Computed values

| crystal | space group | case | theory | calculated band-gap energy [eV] | measured |
|---|---|---|---|---|---|
| Re3C | P-6m2 | - | rVV10 | 0.00 | - |
| Sr2TiO4 | Pbam | - | r2SCAN0+SOC | 5.31 | Sr2TiO4 (I4/mmm): band gap = 3.52 eV (powder, 295 K, diffuse reflectance) |
| AlIn7As8 | No. 216 | - | PBEsol | 0.00 | - |
| AlInO3 | No. 11 | - | r2SCANh | 3.99 | - |
| CdFrICl2 | No. 123 | - | HSE06 | 1.84 | - |
| Ti2Hf2Se3S5 | No. 1 | - | HISS | 1.15 | - |
| Pd2YGe2 | No. 139 | +1% uniaxial strain along [100], other dimensions held | vdW-DF3-opt1 | 0.00 | - |
| monteponite (CdO) | - | on the lattice of CaO | LDA | 0.00 | unstrained CdO (Fm-3m): band gap = 0.8 eV |
| WMoB | No. 63 | - | HSE06 | 0.00 | - |
| Ag2Al | Cm | - | HSEsol | 0.00 | - |
| CdMgNa2As2 | No. 115 | - | HSEsol | 0.97 | - |
| Zn | R-3m | - | HSE06 | 0.00 | Zn (P63/mmc): band gap = 0 eV (a metal, no gap) |
| Li2Mg2TlGaO6 | C2 | -0.75% biaxial strain in the (001) plane | DD-r2SCANH | 4.27 | - |
| TiF2 | No. 160 | - | LC-ωPBE | 7.12 | - |
| Cu2PtPd5 | No. 139 | - | r2SCAN | 0.00 | - |
| PtCuPd4Fe2 | No. 65 | at 4 GPa | v2-sregTM | 0.00 | - |
| α-GaAgO2 | No. 166 | - | r2SCAN | 1.10 | band gap = 2.4 eV (α) |
| Zn3Ca2BaO3S3 | No. 146 | - | r2SCAN | 3.21 | - |
| B2 AlRu | - | -3.6% uniaxial strain along [001], other dimensions held | r2SCAN+SOC | 0.00 | unstrained AlRu (Pm-3m): band gap = 0 eV (metallic, no gap) |
| ZrCaGeO5 | No. 15 | -1.6% biaxial strain in the (001) plane | r2SCAN | 4.64 | - |
| Zr2SrCa2O7 | No. 139 | - | PBEsol | 3.03 | - |
| W3S5Se | P3m1 | - | RS-DDH | 1.28 | - |
| SnTi2CaSrO8 | No. 8 | - | TASK | 3.89 | - |
| Y2Ni2Al | Immm | - | HSE06 | 0.00 | - |
| Mg3HgTe2Se2 | No. 35 | - | LAK | 1.52 | - |
| SiGe3S4Se4 | No. 1 | - | LDA | 1.28 | - |
| GaMo2C | No. 12 | - | HSE06 | 0.00 | GaMo2C (MAX phase, P63/mmc): band gap = 0 eV (a metal, no gap) |
| NiFe3Zr8 | No. 89 | - | PBEsol | 0.00 | - |
| ZnCdTe2 | No. 25 | +2% biaxial strain in the (001) plane, other dimensions held | RS-DDH | 1.54 | - |
| BiAu3Se4 | No. 12 | - | WC | 0.00 | - |
| GdCsO2 | No. 194 | - | r2SCAN+SOC | 2.88 | - |
| ZnBr3 | No. 5 | - | DD-PBE0 | 4.47 | - |